PBEsol run on Nb5P6 (P63/mcm) finished: volume = 16.4 Å³/atom
PET-OMAD-S (machine-learned potential) run on Pb6Cd2S3Se5 (Pm) finished: lowest optical phonon at the zone centre (negative if imaginary) = 25.94 cm⁻¹
r2SCAN run on NiClI (R3m), at 1 GPa finished: largest spin moment on one atom = 1.482 μB
PBEsol run on Hf2Zr2GeO10 (R-3m) finished: hole mass (harmonic mean over directions) = 1.301 m_e
optB88-vdW run on 1T-niobium ditelluride (P-3m1) finished: formation energy = -0.39 eV/atom
PW91 run on orthorhombic ordered PbHf0.5Ti0.5O3 (Amm2) finished: hole mass (harmonic mean over directions) = 0.560 m_e
rev-vdW-DF2 run on hexagonal C1 Ge1 Si2 (P-6m2) finished: lattice constant a = 3.622 Å, lattice constant c = 7.217 Å, density = 2.851 g/cm³, mean distance to the nearest neighbour = 2.091 Å
PBEsol run on orthorhombic ordered Ta0.5Nb0.5WO4 (Cmm2), +1% (010) biaxial strain (remark: doubtful: the cells may differ in a second way, such as a distortion that only some of them made, so their differences needn't come from the stated change) finished: density of states within about 0.4 eV of the Fermi level = 0.361 states/eV per atom, energy relative to the unstrained cell = 12.55 meV/atom, mean in-plane stress, positive in tension = 4.529 GPa
r2SCAN run on Cu2TlS2 (I4/mmm) (remark: doubtful: it includes the strain energy of another functional's geometry) finished: formation energy = -0.36 eV/atom
HSE06 run on rhombohedral ordered In0.5Ga0.5Se (R3m) finished: calculated smallest direct gap = 1.269 eV
PBEsol run on cubic Mn1 Mo1 (Pm-3m) finished: calculated band gap = 0.00 eV
PBE run on monoclinic ordered In0.6Ga0.2Al0.2Sb (Cm), -3% (100) biaxial strain finished: energy relative to the unstrained cell = 16.18 meV/atom, mean in-plane stress, positive in tension = -2.611 GPa
PET-MAD-S 1.6 (machine-learned potential) run on rhombohedral ordered Mg0.5Hg0.5S (R3m) finished: bulk modulus = 56 GPa
PBE run on orthorhombic ordered Ta0.5Nb0.5N (Pmm2), -1% (010) biaxial strain (remark: doubtful) finished: density of states within about 0.2 eV of the Fermi level = 0.062 states/eV per atom
revPBE run on trigonal C1 Ge2 Si3 (P3m1) finished: density of states within about 0.2 eV of the Fermi level = 0.126 states/eV per atom
r2SCAN+rVV10 run on hexagonal ordered W0.75Mo0.25S2 (P-6m2) finished: formation energy = -1.01 eV/atom
MACE-MPA-0 (machine-learned potential) run on hexagonal Ca1 Co2 Li9 (P6/mmm) finished: volume = 18.0 Å³/atom
PBEsol run on rhombohedral ordered Ge0.5Si2.5N4 (R-3m) finished: formation energy = -0.93 eV/atom
PBEsol run on Li2AgSn (F-43m) finished: lattice constant a = 6.490 Å, density = 5.843 g/cm³, mean distance to the nearest neighbour = 2.810 Å, shortest distance from Ag to its first shell of neighbours = 2.810 Å, longest distance from Ag to its first shell of neighbours = 2.810 Å; vs experiment: a = 6.552 Å (diffraction)
LDA run on orthorhombic N3 Nb1 Ti2 (Pmmm) finished: density of states within about 0.4 eV of the Fermi level = 0.441 states/eV per atom
PBE+D3 run on monoclinic Ag3 Cu3 Sn2 (Pm) finished: calculated band gap = 0.00 eV
PET-OMat-S (machine-learned potential) run on monoclinic ordered Co2Hf0.5Zr0.5Si2 (C2/m), -2.4% (001) biaxial strain finished: energy relative to the unstrained cell = 16.41 meV/atom, mean in-plane stress, positive in tension = -8.448 GPa
r2SCAN run on cubic ordered GaSb0.75P0.25 (P-43m) finished: Poisson's ratio (Hill average) = 0.238, Vickers hardness (empirical estimate) = 5.760 GPa, longitudinal speed of sound in a polycrystal = 4.580 km/s, transverse speed of sound in a polycrystal = 2.686 km/s, elastic Debye temperature = 297.4 K
revPBE run on wurtzite indium(III) arsenide (P63mc) finished: energy relative to the zinc blende structure = 9.01 meV/atom
rigid-ion Morse (force field) run on thortveitite (scandium disilicate), +2% (001) biaxial strain finished: volume = 11.9 Å³/atom; vs experiment: unstrained Sc2Si2O7 (C2/m): volume 11.47 Å³/atom (diffraction)
PBEsol run on orthorhombic lutetium niobate (Cmmm) finished: calculated band gap = 2.30 eV
PW91 run on Cd3Y2Al3 (P-6m2) finished: volume = 24.8 Å³/atom
LDA run on monoclinic ordered In1.5Al0.5O3 (Cm) (remark: doubtful) finished: hole mass (harmonic mean over directions) = 0.977 m_e
r2SCAN run on GaCdInO4 (R3m) finished: calculated band gap = 1.23 eV
AM05 run on rhombohedral Ag3 Sb1 Se3 (R3c) (remark: doubtful: it includes the strain energy of another functional's geometry) finished: formation energy = -0.08 eV/atom
r2SCAN run on RuIr3Ni2Si3 (P3m1), -1% uniaxial strain along [0001] finished: volume = 14.2 Å³/atom
PBE run on tetragonal O6 Pb2 Ta1 Y1 (P4/mmm) finished: formation energy = -2.22 eV/atom